DFT results

At the r2SCAN level, NaAuC2 (space group P4/mmm) shows a heat of formation of 0.1 eV atom⁻¹.
According to LDA, Zr2SSeTe2 (space group P3m1, trigonal) (remark: without LO-TO splitting) has a highest-frequency Γ mode without LO–TO splitting of 297 1/cm.
According to MS-B86bl, RuCa2N2 (space group I4/mmm, tetragonal) (remark: doubtful) has a D(E) averaged from about 0.2 eV below to about 0.2 eV above EF of 0.373 states/eV per atom.
According to SevenNet-0 (machine-learned potential), In2AgAu (space group Pm, monoclinic) has an incompressibility of 53 GPa.
At the PET-OMAD-S (machine-learned potential) level, BaSrRh4Ge2As2 (space group Amm2) shows a polycrystalline transverse sound velocity of 2.114 km s⁻¹ and a θD from the mean sound velocity of 258.7 K.
According to PET-OMat-S (machine-learned potential), MgSr5 (space group P4/mmm, tetragonal) has a heat of formation of 0.0 eV atom⁻¹.
According to HSE06, Al5N2P2As (space group R3m) (-2% uniaxial strain along [1-100]) has a D(E) averaged from about 0.2 eV below to about 0.2 eV above EF of 0.018 states/eV per atom, an E_strain of 2.776 meV/atom and an axial stress under uniaxial loading (tensile positive) of -2.769 GPa.
At the r2SCAN level, In2Pb3O5Se (space group P4/mmm, tetragonal) shows a computed direct band gap of 1.134 eV.
At the OFR2 level, AuWTi (space group P-3m1, trigonal) shows a heat of formation of -0.1 eV atom⁻¹.
According to TM, ZnAu2SiS2Te2 (space group C2, monoclinic) (remark: doubtful: the cell isn't fully relaxed) has a conduction-band effective mass of 0.30 m_0.
At the PBEsol level, ZrGe (space group P63/mmc, hexagonal) shows a V/N of 20 Å^3/atom.
At the PBEsol level, AlSr2AsO6 (space group Fm-3m, cubic) (+1% uniaxial strain parallel to [111]) shows a lowest optical-branch frequency at the BZ center (negative for an imaginary mode) of 83.96 1/cm.
At the r2SCAN level, GaAl2N3 (space group I4/mmm) (at 10 GPa) shows a V/N of 8 Å^3/atom.
At the r2SCAN+rVV10 level, WMoTeSe3 (space group Pm) shows a reciprocal of the direction-averaged inverse hole effective mass of 1.015 m_0, a maximum zone-centre vibrational frequency of the computational cell of 339.2 1/cm and an energy of mixing ΔE_mix (reference states: WMoSe4 and WMoTe4, both in space group P-6m2) of 13.91 meV/atom.
When MgTe (P63mc) is measured, the volume is 32.42 Å³/atom (diffraction). According to r2SCAN, MgTe (space group P42/mnm, tetragonal) has a V/N of 35 Å^3/atom.
At the PET-OMAD-S (machine-learned potential) level, Pd2ZrSr (space group P4/mmm, tetragonal) ((001) plane strained biaxially by -1.5%, remaining dimensions unchanged) (remark: without LO-TO splitting) shows a highest-frequency Γ mode without LO–TO splitting of 181 1/cm.